Calculated properties

According to DFT (PBEsol), CrLi2RbO4 in No. 121 (AFM stacking of FM (001) layers) has a unit-cell parameter a of 5.360 angstrom, a lattice constant c of 7.236 angstrom, a volumetric mass density of 3.440 g/cm^3 and an average nearest-neighbor distance of 1.927 angstrom.
At the DFT (r2SCAN) level, Ti3W3Al2C4 in P3m1 shows a unit-cell parameter a of 3.007 angstrom, a lattice constant c of 18.71 angstrom, a volumetric mass density of 9.038 g/cm^3, an average nearest-neighbor distance of 2.227 angstrom, a shortest center-to-vertex distance in the W coordination polyhedron of 2.107 angstrom and a maximum first-shell bond length around tungsten of 2.127 angstrom.
At the DFT (r2SCAN) level, Nb5Sn in Cmmm shows a unit-cell parameter a of 4.622 angstrom, a lattice parameter b of 13.81 angstrom, a lattice constant c of 3.482 angstrom, a volumetric mass density of 8.717 g/cm^3 and an average nearest-neighbor distance of 2.846 angstrom.
Experimentally, Xe (P63/mmc) has a = 4.34 Å (film, 26 K). Experimentally, unstrained Xe (solid, Fm-3m) has a density of 3.78 g/cm³ (solid, cryogenic). At the HSE06+D3 level, Xe in No. 194 (-3.6% (0001) biaxial strain) shows a unit-cell parameter a of 4.509 angstrom, a lattice constant c of 7.746 angstrom, a volumetric mass density of 3.197 g/cm^3, an average nearest-neighbor distance of 4.509 angstrom, a shortest center-to-vertex distance in the Xe coordination polyhedron of 4.509 angstrom and a maximum first-shell bond length around xenon of 4.667 angstrom.
In experiments on C6H8B2O4 (P-1), a = 4.989, b = 5.305, c = 7.368 Å (293 K, X-ray diffraction, on the paper's own axes). According to HSE06+D3, C6H8B2O4 in No. 2 (+2.4% (010) biaxial strain) has a unit-cell parameter a of 5.036 angstrom, a lattice parameter b of 5.132 angstrom, a lattice constant c of 7.437 angstrom, a volumetric mass density of 1.506 g/cm^3, an average nearest-neighbor distance of 1.101 angstrom and a shortest center-to-vertex distance in the B coordination polyhedron of 1.364 angstrom.
At the DFT (r2SCAN) level, HfTi2Cr2N5 in R3m shows a unit-cell parameter a of 3.043 angstrom, a lattice constant c of 36.48 angstrom, a volumetric mass density of 7.635 g/cm^3, an average nearest-neighbor distance of 2.118 angstrom, a shortest center-to-vertex distance in the Hf coordination polyhedron of 2.196 angstrom and a maximum first-shell bond length around hafnium of 2.200 angstrom.
According to DFT (r2SCAN), NiMn4Ta5 in No. 123 (pressurized to 4 GPa) has a unit-cell parameter a of 3.037 angstrom, a lattice constant c of 15.15 angstrom, a volumetric mass density of 14.06 g/cm^3, an average nearest-neighbor distance of 2.621 angstrom, a shortest center-to-vertex distance in the Ta coordination polyhedron of 2.610 angstrom and a maximum first-shell bond length around tantalum of 2.642 angstrom.
At the DFT (r2SCAN) level, NbTaSi3C5 in No. 156 (+1% uniaxial deformation along [1-100]) shows a unit-cell parameter a of 3.209 angstrom, a lattice constant c of 13.54 angstrom, a volumetric mass density of 5.789 g/cm^3, an average nearest-neighbor distance of 1.940 angstrom, a shortest center-to-vertex distance in the C coordination polyhedron of 1.894 angstrom and a maximum first-shell bond length around carbon of 2.148 angstrom.
At the r²SCAN+D3(BJ) level, C7H10O5 in No. 4 (pressurized to 1.5 GPa) shows a unit-cell parameter a of 4.997 angstrom, a lattice parameter b of 7.502 angstrom, a lattice constant c of 9.359 angstrom, a volumetric mass density of 1.653 g/cm^3, an average nearest-neighbor distance of 1.143 angstrom and a shortest center-to-vertex distance in the O coordination polyhedron of 0.989 angstrom.
At the DFT (r2SCAN) level, RuCo2Ni2Si10 in R3m (+1.2% uniaxial strain along [0001]) shows a unit-cell parameter a of 3.765 angstrom, a lattice constant c of 48.23 angstrom, a volumetric mass density of 5.194 g/cm^3, an average nearest-neighbor distance of 2.307 angstrom, a shortest center-to-vertex distance in the Ru coordination polyhedron of 2.399 angstrom and a maximum first-shell bond length around ruthenium of 2.559 angstrom.
At the DFT (r2SCAN) level, Co6Nb6Ta in No. 166 shows a unit-cell parameter a of 4.956 angstrom, a lattice constant c of 25.83 angstrom, a volumetric mass density of 9.902 g/cm^3, an average nearest-neighbor distance of 2.528 angstrom, a shortest center-to-vertex distance in the Ta coordination polyhedron of 2.500 angstrom and a maximum first-shell bond length around tantalum of 2.500 angstrom.
At the DFT (PBEsol) level, Ag2SiSe3 in Cc shows a unit-cell parameter a of 6.882 angstrom, a lattice parameter b of 12.63 angstrom, a lattice constant c of 6.839 angstrom, a volumetric mass density of 5.578 g/cm^3, an average nearest-neighbor distance of 2.376 angstrom and an angle between the a and c axes of the conventional cell of 105.6 degrees.
According to DFT (r2SCAN), CoZr4N5 in I4/m (no spin) has a unit-cell parameter a of 7.131 angstrom, a lattice constant c of 4.530 angstrom, a volumetric mass density of 7.120 g/cm^3 and an average nearest-neighbor distance of 2.208 angstrom.
According to DFT (PBEsol), ordered PtS1.5Te0.5 in No. 2 (pressurized to 0.5 GPa) has a unit-cell parameter a of 6.132 angstrom, a lattice parameter b of 6.299 angstrom, a lattice constant c of 7.348 angstrom, a volumetric mass density of 8.700 g/cm^3, an average nearest-neighbor distance of 2.425 angstrom and a shortest center-to-vertex distance in the Pt coordination polyhedron of 2.375 angstrom.
At the DFT (PBEsol) level, AuRuMn2Sb2 in No. 115 (+1% uniaxial deformation along [110]) shows a unit-cell parameter a of 4.310 angstrom, a lattice constant c of 6.244 angstrom, a volumetric mass density of 9.328 g/cm^3, an average nearest-neighbor distance of 2.622 angstrom, a shortest center-to-vertex distance in the Sb coordination polyhedron of 2.595 angstrom and a maximum first-shell bond length around antimony of 3.306 angstrom.
According to DFT (r2SCAN), Cu4ScP2 in No. 136 has a unit-cell parameter a of 7.088 angstrom, a lattice constant c of 3.701 angstrom, a volumetric mass density of 6.449 g/cm^3 and an average nearest-neighbor distance of 2.346 angstrom.